Formula, Symmetry, Functional, Result, measured
triclinic Ba6Al4(B6O13)(B6O14)(BO3)2, P-1, LAK, calculated smallest direct gap 4.87 eV, -
η-TiNi3, -, HSE06 hybrid DFT, c33 389 GPa; c44 91.8 GPa; c66 115 GPa, -
tetrahedrite Cu12Sb4S13, -, BEEF-vdW, ΔEf -0.24 eV/atom, "formation enthalpy -929.8 kJ/mol (powder, 298 K, EMF with a Cu+ solid electrolyte)"
Te-I, -, r2SCAN+D4, volume 34.9 A^3/atom, volume 34.00 Å³/atom (diffraction)